First-principles data

(11-20) NaCrSe2 surface [R-3m], 3.7 Å film by DFT (r2SCAN) -> work function 4.26 eV
(111) Ag surface [Fm-3m], 7.0 Å film by DFT-PBE -> work function 4.46 eV [experiment: work function 4.56 eV ((111) face)]
(110) IrPd surface [P4/mmm], 3.9 Å film by DFT-PBEsol -> work function 5.42 eV
(100) ThOs2Si2 surface [I4/mmm], 6.3 Å film by DFT (r2SCAN) -> work function 4.28 eV
(101) NiRu surface [P4/mmm], 17.0 Å film by DFT-PBE -> work function 5.08 eV
(010) ordered RuP0.5As0.5 surface [Pmc2_1], 13.0 Å film by vdW-DF-cx -> work function 3.97 eV
TiPdSi2 [Pmn21], (100) surface, 3.9 Å film by DFT (r2SCAN) -> work function 4.60 eV
NiSi2 [Fm-3m], (111) surface, 12.4 Å film by DFT-PBE -> work function 4.48 eV [experiment: NiSi2 (Fm-3m): work function 5.03 eV]
Ge3Si3P4As2, S at the As position (next to 2 Ge and 1 Si) in a sheet, 16.7% S by DFT-PBE (remark: doubtful) -> work function 3.87 eV
AgPb, (110) film, about 13 Å thick, with Li for the outermost Ag by BLYP -> work function 3.28 eV
rock-salt VC [Fm-3m], (001) surface, 10.3 Å film by DFT (r2SCAN) -> work function 4.27 eV [experiment: VC (Fm-3m): work function 3.85 eV (298 K)]
(100) IrPdSi2 surface [Pmn2_1], 3.5 Å film by DFT (r2SCAN) -> work function 4.73 eV
(110) full-Heusler MnNi2Sb surface, 6.2 Å film by DFT (LDA) -> work function 4.79 eV
(10-10) TiCuSb surface [P6_3/mmc], 7.8 Å film by DFT-PBE -> work function 4.39 eV
MgBi, (11-20) film, about 9 Å thick by r²SCAN+D3(BJ) -> work function 3.56 eV
Pt, (111) film, about 12 Å thick, with Ni for the outermost Pt by DFT-PBE -> work function 4.83 eV